DFT results

Calculations on Sb2 Se3 [R3m] with rev-vdW-DF2 yield a cell volume per atom of 28 Å^3/atom. Experimentally, Sb2 Se3 (Pnma) has a volume of 27.09 Å³/atom (diffraction).